According to r2SCAN, Mg3GaN3 [R3m] has a total magnetic moment per atom of 0.00 μB per atom. At the r2SCAN+rVV10 level, tetragonal ZnMnGa4Se8 [P-4] shows a maximum local moment m_max of 4.25 μ_B, a net magnetization of 0.00 T and an E(lowest non-FM order) − E(FM) of -8 meV per magnetic atom. At the r2SCAN level, MgAu3 [Pmmn] shows a V/N of 17.3 Å³/atom. As measured, MgAu3 (Cmcm) has a volume of 16.92 Å³/atom (diffraction). At the r2SCAN+rVV10 level, hexagonal Hf5Si3B [P63/mcm] shows a V/N of 16.6 Å³/atom. According to r2SCAN, β-rhenium(IV) chloride has a total magnetic moment per atom of 0.00 μB per atom. At the r2SCAN level, Au6BeSi [R-3] (no spin) shows a ρ of 14.82 g cm⁻³, an atomization energy per atom of 3.57 eV atom⁻¹ and a N(EF) of 0.343 per eV per atom. At the r2SCAN level, rhombohedral MnNi6H3 [R3] shows a V/N of 8.2 Å³/atom. According to r2SCAN, BaSbS [P4/nmm] has a ρ of 4.86 g cm⁻³, an energy above the lowest-energy combination of other phases of 317 meV atom⁻¹, an atomization energy per atom of 3.81 eV atom⁻¹ and a N(EF) of 0.76 per eV per atom.